Calculated properties

Crystal  Space group  System  Functional  Remark  Highest zone-center phonon frequency [cm-1]  measured
TlSiS3  #162  +1.5% biaxial strain in the (0001) plane  vdW-DF3-opt1  without LO-TO splitting  506  -
delafossite copper(I) gallium oxide  -  -  DFT (r2SCAN)  without LO-TO splitting  727  highest zone-centre phonon = 729 cm⁻¹ (rhombohedral delafossite, Raman spectroscopy)
cubic perovskite calcium ferrate(IV)  -  on the lattice of SrFeO3  DFT (PBEsol)  without LO-TO splitting  543  -
Sr2Ag3In  Cm  at 2 GPa  DFT (PBEsol)  without LO-TO splitting  154  -
CdMg4S2Se3  #44  -  DFT (r2SCAN)  without LO-TO splitting  363  -
Si3Ge7  #160  +1% biaxial strain in the (0001) plane  Tersoff (force field)  without LO-TO splitting  482  -
W3Mn  Fm-3m  -  DFT (r2SCAN)  without LO-TO splitting  223  -
BaSrSn  #216  -  PET-OMat-S (machine-learned potential)  without LO-TO splitting  97  -
tetraphosphorus triselenide  #62  on the lattice of As4Se3  rVV10  without LO-TO splitting  451  -
Tl2Ga2Se3Te  #160  +2.4% biaxial strain in the (0001) plane  DFT (LDA)  without LO-TO splitting  275  -
Cu2CdI4  #111  -  PET-OMat-S (machine-learned potential)  without LO-TO splitting  135  -
diplatinum silicide  #225  -  MACE-MPA-0 (machine-learned potential)  without LO-TO splitting  304  -